DFT results

1. TiSn2S3Se3, two-dimensional crystal: LDA (remark: doubtful) electron affinity 6.32 eV
2. CuS (copper(II) sulfide) in P4_2/mmc, tetragonal: PBEsol+D3 atomic volume 17.0 Å^3/atom; vs lab value: CuS (P63/mmc): volume 17.04 Å³/atom (diffraction)
3. ordered Ba0.5Sr0.5ZrO3 in Imm2, orthorhombic: HSE06@PBE calculated bandgap 5.35 eV
4. HgPbS2 in P4/mmm: PET-MAD-S 1.6 (machine-learned potential) bulk modulus B0 62 GPa
5. Ga2AlSb3 in I-4m2: PBEsol atomic volume 28.8 Å^3/atom
6. Pd2Ni2GeSi3 in Pm, -0.5% biaxial strain in the (001) plane: SevenNet-l3i5 (machine-learned potential) atomic volume 14.0 Å^3/atom
7. ordered PbHf0.5Ti0.5O3 in I4/m, tetragonal: HSE06 calculated bandgap 3.47 eV
8. Al5GaWO12 in P1, triclinic: PBEsol (remark: doubtful) electron effective mass m* 3.08 m_0
9. tetragonal tungsten disilicide: PET-OMAD-S (machine-learned potential) (remark: without LO-TO splitting) ω_max(Γ) 425 1/cm; vs lab value: WSi2 (I4/mmm): highest zone-centre phonon 450 cm⁻¹ (film, Raman scattering)
10. HfZrSi4 in P2/c, on the lattice of HfTiSi4: PBE average DOS within approximately ±0.4 eV of the Fermi level 0.308 states/eV per atom
11. NiSi in Pmmn, +1.2% uniaxial strain along [010]: r²SCAN (remark: without LO-TO splitting) ω_max(Γ) 421 1/cm; vs lab value: NiSi (Pnma): highest zone-centre phonon 398 cm⁻¹ (film, Raman scattering at room temperature)
12. ordered NaTa0.5Nb0.5O3 in R3, rhombohedral: PBE calculated bandgap 2.76 eV
13. ordered GaP0.5As0.5 in Pmc2_1, orthorhombic, +1.2% uniaxial deformation along [010]: PBE first-shell Ga bond distance (max.) 2.495 Å, mean transverse strain ε_trans -0.239 %
14. Ti3Nb2VN6 in Amm2, orthorhombic: PET-OMat-S (machine-learned potential) formation energy -1.37 eV/atom
15. GaAlO3 in Cm, monoclinic, (001) biaxial strain, ε = -1.5%: HSE06@PBE calculated bandgap 5.20 eV; vs lab value: GaAlO3 (alloy, R-3c): band gap 6.45 eV (film, XPS energy-loss onset)
16. Sr2TiMnO6 in Fm-3m, +2.4% biaxial strain in the (001) plane: MACE-MPA-0 (machine-learned potential) E(ε) − E(0) 11.00 meV per atom, mean biaxial stress (tension positive) 6.011 GPa
17. fluorite-type strontium fluoride, (110) biaxial strain, ε = +0.5%: PBEsol atomic volume 16.0 Å^3/atom; vs lab value: unstrained SrF2 (Fm-3m): volume 16.26 Å³/atom (diffraction)
18. ordered Co2Si0.25Ge0.75 in P-6m2, hexagonal, pressure: 2.5 GPa: PBEsol average DOS within approximately ±0.4 eV of the Fermi level 1.168 states/eV per atom
19. C11b Cr2Al, -1% uniaxial deformation along [110]: RPBE average DOS within approximately ±0.2 eV of the Fermi level 0.895 states/eV per atom, Fermi velocity averaged over the Fermi surface 2.593 10⁵ m/s, E(ε) − E(0) 1.238 meV per atom, tension-positive uniaxial stress -2.907 GPa
20. SbVS4 in P6_3/mmc, hexagonal: PBE+D3(BJ) average DOS within approximately ±0.4 eV of the Fermi level 0.577 states/eV per atom, electron spin polarization in an energy window around EF 43.23 %, max. atomic spin moment ms 1.003 μB
21. La2AuZn in P4/mmm, +1.6% biaxial strain in the (001) plane: PBE lattice strain perpendicular to the (001) planes -1.678 %
22. Cd3Mg3S5Se in Cm, monoclinic: PBEsol average of the 4 shortest interatomic distances from the Mg site 2.480 Å
23. Y4PSe3 in Pm-3m, cubic: PET-MAD-S 1.6 (machine-learned potential) formation energy -2.02 eV/atom
24. cubic perovskite silver niobate: PBEsol a-axis lattice constant 3.948 Å, mass per unit volume 6.712 g/cc, mean NN distance 2.138 Å; vs lab value: a = 3.96 Å (cubic Pm-3m, 903 K); AgNbO3 (phase not stated): density 6.8 g/cm³ (theoretical (X-ray) density)
25. HfWCGe in R3m: PBE calculated bandgap 0.00 eV
26. wurtzite aluminum antimonide: PBEsol+D3 atomic volume 29.2 Å^3/atom; vs lab value: AlSb (F-43m): volume 28.86 Å³/atom (diffraction)
27. LaAsTe in Pnma, orthorhombic, +3.6% equibiaxial strain in (001), other strain components zero: PBE E(ε) − E(0) 29.90 meV per atom, mean biaxial stress (tension positive) 4.268 GPa
28. ordered Mg0.75Hg0.25F2 in C2/m, monoclinic: PBEsol lowest q = 0 optical phonon frequency ν_opt (minus sign if imaginary) 58.49 1/cm
29. tau-manganese aluminum: PBE formation energy -0.27 eV/atom; vs lab value: MnAl (phase not stated): formation enthalpy -43.4 kJ/mol
30. vacancy-ordered double perovskite Cs2SnBr6 in Fm-3m: LDA lowest q = 0 optical phonon frequency ν_opt (minus sign if imaginary) 36.38 1/cm
31. ZrTi3Nb2N6 in P4/mmm: r²SCAN mass per unit volume 6.699 g/cc, mean NN distance 2.120 Å, a-axis lattice constant 3.096 Å, c 13.05 Å, average of the 6 shortest interatomic distances from the Zr site 2.217 Å
32. Mg2TlAlCl8 in Cmmm, orthorhombic: PBEsol a-axis lattice constant 7.865 Å, unit cell dimension b 9.236 Å, c 8.508 Å, mass per unit volume 3.029 g/cc, mean NN distance 2.386 Å, shortest Cl nearest-neighbour distance 2.222 Å